We ran optB88-vdW on BaPtAu4 (space group Cmmm) (at 1 GPa) and found that its volume is 21.7 Å³/atom. When CrB-type YSi (space group Cmcm) is calculated with HSE06, the volume is 21.5 Å³/atom. We ran PBEsol+DMFT on B2 ruthenium monosilicide and found that its largest lasting moment of a d shell in the paramagnet is 0.000 μB, its largest instantaneous moment of a d shell is 1.398 μB and its mass enhancement of the quasiparticles is 1.056. We ran r2SCAN+rVV10 on I1 K2 O6 Y1 (space group Fm-3m, #225) (+3% equibiaxial strain in (001)) and found that its energy relative to the unstrained cell is 20.88 meV/atom and its mean in-plane stress, positive in tension is 7.983 GPa. When Ac1 Ag1 H1 P1 (space group P4/nmm, #129) ([100]–[001] shear strain: +2.4%) is calculated with r2SCAN, the mean distance to the nearest neighbour is 2.625 Å, the shortest distance from H to its first shell of neighbours is 2.572 Å and the longest distance from H to its first shell of neighbours is 2.611 Å. When Ag1 Cu1 Mg1 Sn1 Te4 (space group I-4, #82) (uniaxially strained by +1% along [001]) is calculated with HSE06, the calculated band gap is 0.88 eV. We ran PET-OMAD-S (machine-learned potential) on C1 Hf1 Nb1 (space group R3m, #160) and found that its lowest optical phonon at the zone centre (negative if imaginary) is 154.8 cm⁻¹. We ran PET-OMAD-S (machine-learned potential) on O4 Sn1 Zr1 (space group Cmmm, #65) (remark: without LO-TO splitting) and found that its top optical phonon is 734 cm-1. When Be2Cd2STe3 (space group Pmm2) is calculated with HSE06, the density is 5.267 g/cm³, the mean distance to the nearest neighbour is 2.510 Å, the lattice constant a is 4.095 Å, the lattice constant b is 4.165 Å, the lattice constant c is 12.16 Å and the mean distance from the Cd site to its 4 nearest neighbours is 2.728 Å. When C6 Hf1 Si2 Ti3 (space group P3m1, #156) is calculated with r2SCAN, the lowest optical phonon at the zone centre (negative if imaginary) is 38.62 cm⁻¹, the mean lattice thermal conductivity at 300 K is 45.33 W/(m K), the lattice thermal conductivity across the c axis at 300 K is 65.28 W/(m K) and the mean lattice thermal conductivity at 300 K with a single isotope of each element is 48.65 W/(m K). When Cs1 F6 Ti1 Tl1 (space group P312, #149) is calculated with PBEsol (remark: doubtful: two programs disagree under PBEsol), the birefringence (extraordinary less ordinary index) is -0.123. We ran OFR2 on Cu4 Ge1 Mg2 Zr1 (space group P4/mmm, #123) and found that its energy of formation is -0.03 eV/atom. When NaBaOH (space group P4/nmm) is calculated with SevenNet-l3i5 (machine-learned potential) (remark: without LO-TO splitting), the top optical phonon is 882 cm-1. We ran r2SCAN+rVV10 on Ge1 Mg4 Mn4 Si3 (space group I4mm, #107) (uniaxially strained by +1.5% along [110]) (remark: not the ground state; doubtful: the cells may be in different spin or electronic states, so their differences needn't come from the stated change) and found that its density of states within about 0.4 eV of the Fermi level is 0.540 states/eV per atom, its spin polarisation near the Fermi level is -4.10 %, its largest spin moment on one atom is 2.963 μB, its energy relative to the unstrained cell is 1.286 meV/atom and its uniaxial stress, positive in tension is 0.514 GPa. We ran HSE06 on Hf1 In4 Ta1 (space group P4/mmm, #123) (under biaxial strain of +2% in the (001) plane, other dimensions fixed) and found that its calculated band gap is 0.00 eV. We ran HSE06 on Cs2 H5 Rb3 (space group C2/m, #12) and found that its calculated band gap is 3.66 eV. We ran GFN1-xTB (tight binding) on B20 CoSi (space group P213) (remark: without LO-TO splitting) and found that its top optical phonon is 412 cm-1. Experiment gives CoSi (P213) a highest zone-centre phonon of 423.4 cm⁻¹ (B20 cubic, single crystal, 40 K, inelastic neutron scattering). We ran MS-B86bl on Hf1 S2 Sn1 Te2 (space group P3m1, #156) (+3% axial strain along [11-20] at fixed cross-section) and found that its calculated band gap is 0.00 eV. We ran r2SCAN on Ca1 Cu1 N1 (space group P42/mmc, #131) and found that its lowest optical phonon at the zone centre (negative if imaginary) is 90.19 cm⁻¹, its mean lattice thermal conductivity at 300 K is 12.23 W/(m K), its lattice thermal conductivity across the c axis at 300 K is 15.51 W/(m K), its lattice thermal conductivity along the c axis at 300 K is 5.676 W/(m K) and its mean lattice thermal conductivity at 300 K with a single isotope of each element is 12.58 W/(m K). We ran rev-vdW-DF2 on Se1 Zr1 (space group P63/mmc, #194) and found that its energy of formation is -1.37 eV/atom. We ran r2SCAN on C1 Si5 Sn2 (space group Cmm2, #35) and found that its lowest optical phonon at the zone centre (negative if imaginary) is 86.16 cm⁻¹. We ran SevenNet-0 (machine-learned potential) on Fe1 Ge3 La1 (space group I4mm, #107) (-2.25% equibiaxial strain in (001)) and found that its volume is 18.7 Å³/atom. As measured, unstrained Fe1 Ge3 La1 (I4mm) has a volume of 19.01 Å³/atom (295 K, diffraction). We ran r2SCAN on VSe (vanadium monoselenide) (space group P63/mmc, #194) (under biaxial strain of -2.4% in the (0001) plane, other dimensions fixed) (remark: not the ground state; without LO-TO splitting) and found that its top optical phonon is 262 cm-1. We ran r2SCAN on C1 Ge1 Si4 (space group Imm2, #44) and found that its density of states within about 0.2 eV of the Fermi level is 0.037 states/eV per atom, its shear modulus (Hill average) is 80.22 GPa, its Young's modulus (Hill average) is 194.5 GPa, its Poisson's ratio (Hill average) is 0.212, its Vickers hardness (empirical estimate) is 12.11 GPa and its longitudinal speed of sound in a polycrystal is 8.217 km/s.